## Ce2N2Se [P-3m1, No. 164]
PET-OMat-S (machine-learned potential) results
remark: without LO-TO splitting
ω_max(Γ): 449 1/cm

## Cs2CdSnCl6 [Fm-3m]
PBEsol results
remark: without LO-TO splitting
ω_max(Γ): 267 1/cm

## Ag2MgSiTe4 [I-42m, No. 121], under biaxial strain of -3% in the (100) plane, other dimensions fixed
HSE06 results
remark: without LO-TO splitting
ω_max(Γ): 379 1/cm

## coesite (O2Si), +1% biaxial strain parallel to (010)
PBEsol results
remark: without LO-TO splitting
ω_max(Γ): 1186 1/cm
expt.: unstrained O2Si (rutile (stishovite), P42/mnm): highest zone-centre phonon 967 cm⁻¹ (Raman scattering)